Calculated properties

formula; space group; system; functional; remark; result; measured
Cd₄TeSe₃; P4̄3m; -; r2SCAN+rVV10; -; net magnetization 0.00 μ_B/atom; -
Cs6Rb2Pd; Fm-3m; -; r2SCAN+rVV10; -; "volumetric mass density 2.19 g/cm³; energy above the lowest-energy combination of other phases 44 meV/atom; cohesion energy 1.16 eV per atom; D(EF) 0.93 per eV per atom"; -
Al₂AsP; I4̄2d; -; HSE06+D3; -; net magnetization 0.00 μ_B/atom; -
Zn3Ge2Te5; R3m; -; r2SCAN with independent particles and HSE06's gap; -; "variation of the optical absorption onset with polarisation 0.09 eV; high-frequency dielectric constant ε∞ in the independent-particle approximation 14.00; photovoltaic efficiency limit for an absorber thickness of 30 nm 22.6 %; α at λ = 589 nm 27.03 per μm"; -
La₈Ti₂Nb₂W₁₂O₅₁; P3̄; -; DFT-r2SCAN; -; mean atomic volume 13.2 A^3/atom; -
SmNiC₂; Amm2; -; DFT-r2SCAN; 4f levels left out; calculated Eg 0.00 eV; -
IrB; F4̄3m; -; r2SCAN+rVV10; -; B0 228 GPa; -
Cu3Se4; R-3m; -; optB86b-vdW; -; "volumetric mass density 5.87 g/cm³; energy above the lowest-energy combination of other phases 52 meV/atom; D(EF) 0.86 per eV per atom"; -
CaY₄ReIr₂AlH₂₄ (0001); R3m; -; DFT-r2SCAN; may be polar; E_surf 0.84 J m-2; -
Bi₂O₃; Iba2; -; r2SCAN+rVV10; -; "volumetric mass density 9.11 g/cm³; energy above the lowest-energy combination of other phases 19 meV/atom; cohesion energy 4.05 eV per atom"; "Bi2O3 (bismite, P21/c): density 9 g/cm³; Bi2O3 (monoclinic, P21/c): cohesive energy 3.573 eV per atom (0 K)"
Dy₃Er₃Pb₂B₂ (211); Amm2; -; DFT-r2SCAN; -; E_surf 1.01 J m-2; -
Cd2GaSbS2; Cmc21; -; r2SCAN+rVV10; -; mean atomic volume 26.0 A^3/atom; -
Ni2Si; Pnma; (101) surface, no spin; DFT-r2SCAN; -; electron work function 4.95 eV; Ni2Si (Pnma): work function 4.94 eV
Pr₂Co₂Al; C2/c; -; DFT-r2SCAN; -; heat of formation -0.12 eV per atom; -
CuMoO₄; P2₁/c; -; r2SCAN+U; -; heat of formation -1.53 eV per atom; CuMoO4 (P-1): formation enthalpy -225 kcal/mol (298 K)
MgO₂; I4/mcm; -; DFT-r2SCAN; -; "G 66 GPa; elastic modulus 174 GPa"; -
WMo₂Se₂S₄; P3m1; -; HSE06+D3; -; "calculated minimum vertical gap between the valence and conduction bands 1.20 eV; calculated band-gap energy (incl. SOC) 0.95 eV; volumetric mass density 7.01 g/cm³; energy above the lowest-energy combination of other phases 37 meV/atom"; -
spinel Li₂NiGe₃O₈; -; -; r2SCAN+U; -; "phonon mean free path at 50% cumulative lattice thermal conductivity at room temperature (BTE, r2SCAN+U) 140.7 nm; relative weight of four-phonon processes in the scattering of heat-conducting phonons at room temperature (r2SCAN+U Boltzmann transport) 1.8 %"; -
CaYAl₆; P4/mmm; -; isotropic Eliashberg theory in r2SCAN; -; isotropic Eliashberg Tc (r2SCAN) 0.1 K; -
AcZrNbO₆; P2/m; -; PBE0; -; "calculated minimum vertical gap between the valence and conduction bands 5.98 eV; calculated band-gap energy (incl. SOC) 5.83 eV; volumetric mass density 6.25 g/cm³; energy above the lowest-energy combination of other phases 42 meV/atom"; -
Zr₆S; F222; -; DFT-r2SCAN; -; "volumetric mass density 6.34 g/cm³; energy above the lowest-energy combination of other phases 53 meV/atom; cohesion energy 5.79 eV per atom; D(EF) 0.98 per eV per atom"; -
AgHgInS₃; C222₁; bands: hse06, direction: fastest, kelvin: 300, field: 100, length: 50; ensemble Monte Carlo (on r2SCAN's valleys corrected by HSE06); -; "electron vd,max 1.90 10⁷ cm/s; E-field to attain 90% of max. electron velocity 25 kV/cm; threshold field Eth for peak electron velocity 34 kV/cm; relative decrease in electron velocity between the peak-velocity field and twice that field 31 %; average electron transit velocity for the first 50 nm traveled in a 100 kV/cm field 3.29 10⁷ cm/s; MC-simulated electron mobility μn along the applied field 830 cm²/(V s)"; -
Ta₇Sb (311); F4₁32; -; DFT-r2SCAN; -; E_surf 2.37 J m-2; -
Al₇BN₈; Cm; -; DFT-HSE06; -; mean atomic volume 9.8 A^3/atom; -
tetragonal InTe; -; -; r2SCAN+rVV10; -; B0 25 GPa; bulk modulus 28.7 GPa (high-pressure diffraction)
NOF; Pnma; -; the Bethe-Salpeter equation for an X-ray absorption spectrum (on r2SCAN's bands); -; N K-edge XANES first-peak cross section (BSE) 9.79 Mb; -
GeW₂O₆; Pbcn; -; r2SCAN+U; -; net magnetization 0.00 μ_B/atom; -
LaScP₂O₂N₄ (010); C2/c; -; DFT-r2SCAN; -; E_surf 1.03 J m-2; -
PbTiO₃; R3m; -; DD-r2SCANH with spin-orbit coupling; -; calculated Eg 3.69 eV; -
TiGeO₄; Cmmm; -; DFT-HSE06; -; net magnetization 0.00 μ_B/atom; -
LiAl2NbN4; Pmn21; -; r2SCAN, an upper bound; -; polarization switching barrier 48.8 meV/atom; -
RbAl₃GeSb₂; C2/c; -; DFT-HSE06; -; "calculated minimum vertical gap between the valence and conduction bands 0.48 eV; volumetric mass density 4.00 g/cm³"; -